First-principles data

Calculations on Si: silicon with 2 B and 1 Pt added, and 1 Si removed, in charge state −2, structure b00e8d with r2SCAN yield an energy from the start of -1.27 eV.

Calculations on Er5Pt3(10-12) in P63/mcm, hexagonal with r2SCAN yield a surface energy of 1.01 J/m2.

With r2SCAN+rVV10, we obtain for Cs2Ag2ZrTe4 in C222, orthorhombic a net magnetic moment of 0.00 μB/atom.

With r2SCAN, we obtain for the (101) surface of ThRu2B2 in Fddd a surface energy of 2.11 J/m2.

Calculations on the (102) surface of Ta3Ni4Sn4 in I-42m with RPBE yield an adsorption energy of Cl by RPBE of -2.06 eV, an adsorption energy of OH by RPBE of -1.71 eV and an adsorption energy of Cl less that of OH by RPBE of -0.35 eV.

Calculations on KAlF4 in P4/mbm, tetragonal with r2SCAN yield a formation energy of -3.66 eV/atom.

With r2SCAN, we obtain for LaCuGaGe2 in I4mm, tetragonal a volume of 19.5 Å³/atom.

Experiment gives CdO (Fm-3m) a volume of 12.95 Å³/atom (diffraction). With r2SCAN, we obtain for CdO in Fm-3m, cubic a volume of 13.0 Å³/atom.

With PBE-D3(BJ), we obtain for FER-SiO2 at T = 220 K, p = 6 bar an energy above the quartz form of 10.3 kJ/mol per T.

With r2SCAN, we obtain for CoCuGa3 in P3m1, trigonal a density of 7.89 g/cm³, an energy above competing phases of -20 meV/atom, a cohesive energy of 3.62 eV/atom and a states at Fermi level of 0.25 per eV per atom.

Measurements on BaUO4 (Pbcm) find a formation enthalpy of -1988 kJ/mol. Calculations on BaUO4 in R-3m with r2SCAN+rVV10 yield a formation energy of -3.42 eV/atom.

With BEEF-vdW, we obtain for LaAgO2 in R-3m a net magnetic moment of 0.00 μB/atom.

With r2SCAN+rVV10, we obtain for YSbSe in I4/mmm, tetragonal a net magnetic moment of 0.00 μB/atom.

With VASP (PBEsol, Makov-Payne), we obtain for V_O3 (threefold site) adjacent to Sn in HfO2 with Δμ(O) = −3.9 eV a relaxation energy of the first electron of 1.35 eV, a correlation energy U of -0.512 eV and a binding energy of 0.393 eV.

With HSE06, we obtain for TlY2F7 in Cmmm, orthorhombic a computed least direct gap of 6.93 eV and a computed band gap with spin-orbit coupling of 6.34 eV.

Calculations on GaAs containing 10^18.5 Zn atoms/cm³, grown at 900 °C and anion richness 0.66 (0 = anion-poor, 1 = anion-rich) with our DFT code (r2SCAN) yield a log10 of the holes per cm³ of 18.50 and a supersaturation of -1.15 eV.